SnSi3 in Fmm2 was studied in PET-MAD-S 1.6 (machine-learned potential), where its atomic volume equals 24.8 A^3/atom.

Within GGA-PBE, ScTaPb2Ge2 in C2 is found to have an atomic volume of 21.2 A^3/atom.

Within r2SCAN+D3(BJ)-ATM, hexagonal gallium(II) sulfide is found to have an atomic volume of 21.7 A^3/atom. Experimentally, GaS (P63/mmc) has a volume of 21.57 Å³/atom (diffraction).

PbCa2SrO in P4/mmm was studied in LAK, where its atomic volume equals 25.2 A^3/atom.

Within PET-OMat-S+D3(BJ) (machine-learned potential), BiSbSeTe2 in R3m is found to have an atomic volume of 30.6 A^3/atom.

In2Ir in Fddd was studied in MACE-MPA-0 (machine-learned potential), where its atomic volume equals 20.5 A^3/atom.

Within WC, V3NbO10 in Amm2 is found to have an atomic volume of 14.6 A^3/atom.

Within r2SCAN+D4, corundum-type indium oxide in R-3c is found to have an atomic volume of 12.7 A^3/atom. As measured, it has a volume of 12.61 Å³/atom (diffraction).

Within PET-OMAD-S (machine-learned potential), AgLaSb2 in P4/nmm is found to have an atomic volume of 25.5 A^3/atom.

Within MACE-MPA-0 (machine-learned potential), ZnCd3O4 in P-43m is found to have an atomic volume of 15.7 A^3/atom.

niobium tetratelluride in P4/mcc was studied in GGA-PBE, where its atomic volume equals 30.1 A^3/atom. In experiments on NbTe4 (P4/mcc), the volume is 27.67 Å³/atom (diffraction).

cadmium diarsenide in I4_122 was studied in DFT-LDA, where its atomic volume equals 23.9 A^3/atom.

Mo2W3 in C2/m was studied in GGA-PBEsol, where its atomic volume equals 15.5 A^3/atom.

thallium gallium telluride in I4/mcm was studied in GGA-PBEsol, where its atomic volume equals 29.5 A^3/atom. Measurements on it find a volume of 30.48 Å³/atom (diffraction).

Zn2CdO3 in Imm2 was studied in SevenNet-l3i5+D3(BJ) (machine-learned potential), where its atomic volume equals 13.5 A^3/atom.

W2VSiGe5 in Cm was studied in GGA-PBEsol, where its atomic volume equals 14.4 A^3/atom.